Simulation summary

crystal & symmetry & system & measured & theory & remark & result \\
\hline
orthorhombic Fe3RhCo2 & Pmma, orthorhombic & -0.8% uniaxial strain along [001] & - & MACE-MPA-0 (machine-learned potential) & - & atomic volume 12 Å³/atom \\
Ba2Mn2Sb3Bi & I4mm & +3% biaxial strain in the (001) plane, other dimensions held & - & PBE & - & highest spin moment of any atom 3.897 μB; strain energy Es 14.84 meV/atom; average in-plane normal stress (+ tensile, − compressive) 2.416 GPa \\
hexagonal ordered InSe0.5S0.5 & P-6m2, hexagonal & -1.5% biaxial strain in the (0001) plane & - & PBE+D3(BJ) & - & calculated Eg 0.8 eV \\
monoclinic ordered Hf0.25Zr0.25Ti0.5Si0.5Ge0.5 & Pm, monoclinic & -2% biaxial strain in the (100) plane & - & MACE-MPA-0 (machine-learned potential) & - & atomic volume 16 Å³/atom \\
orthorhombic TiMoCu6 & Pmm2, orthorhombic & - & - & PET-OMAD-S (machine-learned potential) & - & ΔHf 0.1 eV atom⁻¹ \\
hexagonal Ba3ReH7 & P63/mmc, hexagonal & - & - & PET-OMat-S (machine-learned potential) & without LO-TO splitting & top zone-centre optical mode 1673 cm⁻¹ \\
Au2NiAg & F-43m & - & - & EAM (force field) & without LO-TO splitting & top zone-centre optical mode 164 cm⁻¹ \\
tetragonal InSe (indium monoselenide) & I4/mcm, tetragonal & - & - & PBEsol & - & lowest zone-center optical phonon frequency (negative if imaginary) -35.45 cm⁻¹ \\
rhombohedral ZrMoC2 & R-3m, rhombohedral & on the lattice of ZrNbC2 & - & PBE & - & average distance from each atom to its closest neighbor 2.271 Å; mean Mo-site bond distance (CN = 6) 2.247 Å \\
orthorhombic Au2ZnSnSe4 & Aem2, orthorhombic & - & - & AM05 & - & density of states within about 0.4 eV of the Fermi energy 0.289 states/eV per atom \\
tetragonal ordered Cd0.5Zn0.5C2N2S2 & I-4, tetragonal & - & - & LDA & - & calculated Eg 3.4 eV \\
SMoO6 & P4/mbm & - & - & PET-OMat-S (machine-learned potential) & - & lowest zone-center optical phonon frequency (negative if imaginary) -543.8 cm⁻¹ \\
rhombohedral ordered Mg0.5Zn0.5O & R-3m, rhombohedral & - & - & PBEsol & - & E − E(C2/m) 3.64 meV/atom \\
trigonal GaB2N2P & P3m1, trigonal & on the lattice of AlB2N2P & - & r2SCAN & - & average distance from each atom to its closest neighbor 1.646 Å; mean Ga-site bond distance (CN = 3) 1.892 Å \\
tetragonal MgZrOs2C4 & P4mm, tetragonal & - & - & PET-OMAD-S (machine-learned potential) & - & elastic stiffness coefficient c44 27.31 GPa \\
tetragonal LiAgSe & P4/nmm, tetragonal & +1% biaxial strain in the (001) plane & - & PBEsol & - & strain energy Es 0.925 meV/atom; average in-plane normal stress (+ tensile, − compressive) 0.828 GPa \\
Pt3Ni3Al2 & Pmmm & +1.6% biaxial strain in the (001) plane & - & PBE & - & density of states within about 0.2 eV of the Fermi energy 0.749 states/eV per atom; spin polarization near the Fermi level -37.43 %; highest spin moment of any atom 0.415 μB; strain energy Es 4.573 meV/atom; average in-plane normal stress (+ tensile, − compressive) 3.500 GPa \\
tetragonal AgAlTe2 (silver aluminum telluride) & I-42d, tetragonal & +0.75% biaxial strain in the (001) plane & unstrained AgAlTe2 (I-42d): volume 29.31 Å³/atom (diffraction) & PBE & - & atomic volume 32 Å³/atom \\
rhombohedral PbSi5N8 & R-3m, rhombohedral & - & - & PBEsol & without LO-TO splitting & top zone-centre optical mode 876 cm⁻¹ \\
Li2TiWO6 & P4/m & - & - & PBEsol & - & modulus of rigidity (Hill average) 105.2 GPa; Young's modulus (Voigt–Reuss–Hill average) 258.2 GPa; elastic stiffness coefficient c11 251.5 GPa; elastic stiffness coefficient c12 104.3 GPa; elastic stiffness coefficient c13 63.19 GPa \\
trigonal ordered Hg0.25Zn0.75S0.75Se0.25 & P3m1, trigonal & - & - & PBEsol & - & ΔHf -0.6 eV atom⁻¹ \\
AlB2-type HfB2 & P6/mmm & - & shear modulus 223 GPa (ceramic), Young's modulus 520 GPa (approximate value) & r2SCAN & - & density of states within about 0.2 eV of the Fermi energy 0.093 states/eV per atom; modulus of rigidity (Hill average) 254.4 GPa; Young's modulus (Voigt–Reuss–Hill average) 576.6 GPa; elastic stiffness coefficient c11 625.0 GPa; elastic stiffness coefficient c12 68.08 GPa; elastic stiffness coefficient c13 128.3 GPa \\
OsIrS4 & P2/m & - & - & rVV10 & - & calculated Eg 0.0 eV \\
monoclinic NiPt & P2, monoclinic & +1.6% uniaxial strain along [001], other dimensions held & - & PBE & - & average distance from each atom to its closest neighbor 2.627 Å; shortest bond length from Ni to its first coordination sphere 2.609 Å; largest Ni–ligand distance in the first coordination shell 2.766 Å \\
GeSiO4 & F-43m & - & - & PBE & doubtful: it includes the strain energy of another functional's geometry & ΔHf -2.0 eV atom⁻¹ \\
tetragonal ordered Si1.5Ge0.5C & I-4m2, tetragonal & - & - & revPBE & doubtful: it includes the strain energy of another functional's geometry & ΔHf 0.2 eV atom⁻¹ \\
tetragonal TaVIr2 & P4/mmm, tetragonal & - & - & PBEsol & - & ΔHf -0.6 eV atom⁻¹ \\
monoclinic Zn4Se3O & Cm, monoclinic & - & - & vdW-DF2 & - & calculated Eg 0.0 eV \\
trigonal ordered W0.5Mo0.5SSe & P-3m1, trigonal & +1% uniaxial strain along [1-100] & - & PBEsol & - & directional harmonic mean hole mass ⟨1/mh*⟩⁻¹ 1.040 m_e \\
cubic strontium titanate & - & +2.25% shear strain between [110] and [001] & unstrained SrTiO3 (cubic perovskite, Pm-3m): band gap 3.2 eV & PBEsol0 & - & calculated Eg 3.9 eV \\
rhombohedral TiTaC & R3m, rhombohedral & - & - & PBE & - & atomic volume 14 Å³/atom \\
rhombohedral ordered In0.75Al0.25P0.25As0.75 & R3m, rhombohedral & +0.75% biaxial strain in the (0001) plane & - & LDA & - & (0001) out-of-plane strain -0.448 % \\